Simulation summary

HSE06 run on TiPt8 (I4/mmm) finished: formation energy = -0.54 eV per atom
WC run on Zr2CSb (R-3m, rhombohedral) (remark: doubtful: it includes the strain energy of another functional's geometry) finished: formation energy = -0.83 eV per atom
LDA+U run on BaFeO3 (Pm-3m, cubic), biaxial ε_∥ = -0.75%, (001) plane finished: average volume per atom = 11.6 Å3/atom [measured: unstrained BaFeO3 (R3m): volume 13.08 Å³/atom (293 K, diffraction)]
PET-OMat-S (machine-learned potential) run on GeSi2 (P3m1, trigonal), +2.4% [0001] uniaxial strain, lateral dimensions fixed finished: strain-induced change in total energy = 6.309 meV atom⁻¹, σ_uniaxial (tensile > 0) = 3.851 GPa
PBEsol run on ScTiO (P4/nmm) (remark: without LO-TO splitting) finished: ω_max(Γ) = 453 1/cm
PBEsol run on MgIn2HfO6 (R3, rhombohedral) finished: m_e* = 0.31 m_e
HSE06 run on corundum-type In2S3, biaxial ε_∥ = -0.5%, (10-10) plane (remark: without LO-TO splitting) finished: ω_max(Γ) = 346 1/cm [measured: unstrained In2S3 (tetragonal defect spinel, I41/amd): highest zone-centre phonon 367 cm⁻¹ (Raman scattering)]
WC run on Ni3Zn3Si (R-3m, rhombohedral) (remark: doubtful) finished: mean density of states in a window of roughly ±0.2 eV centred on E_F = 0.499 states/eV per atom